{"formula": "neodymium chromite", "sg": "Pnma", "xc": "HSE", "remark": "4f levels left out", "computed least direct gap [eV]": 4.47, "lab value": "optical gap = 3.1 eV (at room temperature, from a Tauc plot of absorption, on a polycrystal)"}
{"formula": "LiY5Mo2O12", "sg": "Cm", "xc": "HSE", "computed least direct gap [eV]": 1.80}
{"formula": "K2BaGeO4", "sg": "I-4", "xc": "HSE", "computed least direct gap [eV]": 4.58, "computed band gap with spin-orbit coupling [eV]": 4.49}
{"formula": "K3Ce3NpS8", "sg": "R-3m", "xc": "HSE", "computed least direct gap [eV]": 2.44}
{"formula": "Li2Rh2GeO6", "sg": "C2/m", "xc": "HSE", "computed least direct gap [eV]": 3.86, "computed band gap with spin-orbit coupling [eV]": 3.73}
{"formula": "Na5MnO4", "sg": "Pmn2_1", "xc": "HSE", "computed least direct gap [eV]": 3.04}
{"formula": "EuICl", "sg": "Pnma", "xc": "HSE", "computed least direct gap [eV]": 3.11, "computed band gap with spin-orbit coupling [eV]": 2.83}
{"formula": "FrRb2At3", "sg": "P-3m1", "xc": "HSE", "computed least direct gap [eV]": 3.85, "computed band gap with spin-orbit coupling [eV]": 2.94, "computed least direct gap with spin-orbit coupling [eV]": 2.94}
{"formula": "SrLaI5", "sg": "P2_1/m", "xc": "r2SCAN+rVV10", "computed least direct gap [eV]": 2.53, "computed band gap with spin-orbit coupling [eV]": 2.27}
{"formula": "LiAg2ScF6", "sg": "P2_1/c", "xc": "HSE", "computed least direct gap [eV]": 4.50, "computed band gap with spin-orbit coupling [eV]": 4.35, "computed least direct gap with spin-orbit coupling [eV]": 4.35}
{"formula": "CaZr(BO3)2", "sg": "R-3", "xc": "HSE", "computed least direct gap [eV]": 6.29, "computed band gap with spin-orbit coupling [eV]": 6.29}
{"formula": "RbPaTe2Cl", "sg": "P2_1/m", "xc": "r2SCAN+rVV10", "computed least direct gap [eV]": 0.77, "computed band gap with spin-orbit coupling [eV]": 0.60}
{"formula": "PbIn2PaBr8", "sg": "P2/m", "xc": "HSE", "computed least direct gap [eV]": 2.88}
{"formula": "RbNpVBr6", "sg": "P-31c", "xc": "HSE", "computed least direct gap [eV]": 3.77}
{"formula": "Cu2Sn3Cl8", "sg": "C2/m", "xc": "r2SCAN+rVV10", "computed least direct gap [eV]": 2.07, "computed band gap with spin-orbit coupling [eV]": 1.89}
{"formula": "NH4CdCl3", "sg": "Pnma", "xc": "HSE", "computed least direct gap [eV]": 5.25, "computed band gap with spin-orbit coupling [eV]": 5.08}